Calculations on germanium (P42/mnm, no. 136) with HSE06 yield an atomic volume of 26 A^3/atom. In the lab, Ge (Fd-3m) shows a volume of 22.63 Å³/atom (298 K, diffraction).

Calculations on WC-type ZrSe with PBEsol yield an atomic volume of 19 A^3/atom.

Calculations on Ir2Co3Rh (Pmm2) with PBEsol yield an atomic volume of 12 A^3/atom.

Calculations on Na3Ba3Sb2Bi (P-62m, no. 189) with r2SCAN yield an atomic volume of 36 A^3/atom.

With MACE-MPA-0 (machine-learned potential), we obtain for Ru5Ni2Pt (Cm, no. 8) an atomic volume of 13 A^3/atom.

Calculations on Hf5C4N (I4/m) with PET-OMat-S (machine-learned potential) yield an atomic volume of 12 A^3/atom.

Calculations on Mg4As2N (Fmmm, no. 69) with PET-OMAD-S (machine-learned potential) yield an atomic volume of 17 A^3/atom.

Calculations on Hg4S3Se (Pmn21, no. 31) with PBEsol yield an atomic volume of 26 A^3/atom.

With r2SCAN+rVV10, we obtain for Na2TlPS4 (I-42m, no. 121) an atomic volume of 24 A^3/atom.

Calculations on Hf5In3 (P4/mmm, no. 123) with r2SCAN yield an atomic volume of 22 A^3/atom.

Calculations on RhIn2 (P-62m) with PBEsol yield an atomic volume of 19 A^3/atom.

Calculations on scheelite-type yttrium arsenate with HSE06 yield an atomic volume of 12 A^3/atom. In experiments on YAsO4 (I41/amd), the volume is 12.40 Å³/atom (diffraction).

With r2SCAN, we obtain for WRu2Ga (P4/mmm, no. 123) an atomic volume of 14 A^3/atom.

With HSEsol, we obtain for SrPdAuAsSb (P4/nmm, no. 129) an atomic volume of 22 A^3/atom.

Calculations on Au5In2Sb2 (P-3m1, no. 164) with PET-OMat-S (machine-learned potential) (remark: doubtful: it relaxed to a cell whose proportions differ from the given one's by over 8%) yield an atomic volume of 23 A^3/atom.

Calculations on SnGeO4 (I41md, no. 109) with r2SCAN+D3(BJ) yield an atomic volume of 11 A^3/atom.

With HSE06, we obtain for Y2ScAlO6 (P21/c, no. 14) an atomic volume of 11 A^3/atom.

Calculations on Sr4AlIn3 (Pm, no. 6) with PBEsol yield an atomic volume of 35 A^3/atom.

With PET-OMAD-S (machine-learned potential), we obtain for K2PbSeTe (P21/m, no. 11) an atomic volume of 40 A^3/atom.

Calculations on RhPd (P-3m1, no. 164) with PBEsol yield an atomic volume of 14 A^3/atom.

Calculations on Ba3Ga2GeSi (C2/c, no. 15) with MACE-MPA-0 (machine-learned potential) yield an atomic volume of 31 A^3/atom.

With r2SCAN, we obtain for BaPdGe (P213, no. 198) an atomic volume of 26 A^3/atom.

With PBEsol, we obtain for InAl3BP5 (Cm, no. 8) an atomic volume of 20 A^3/atom.

Calculations on NiPd3Au3Al (C2/c, no. 15) with PET-OMat-S (machine-learned potential) yield an atomic volume of 16 A^3/atom.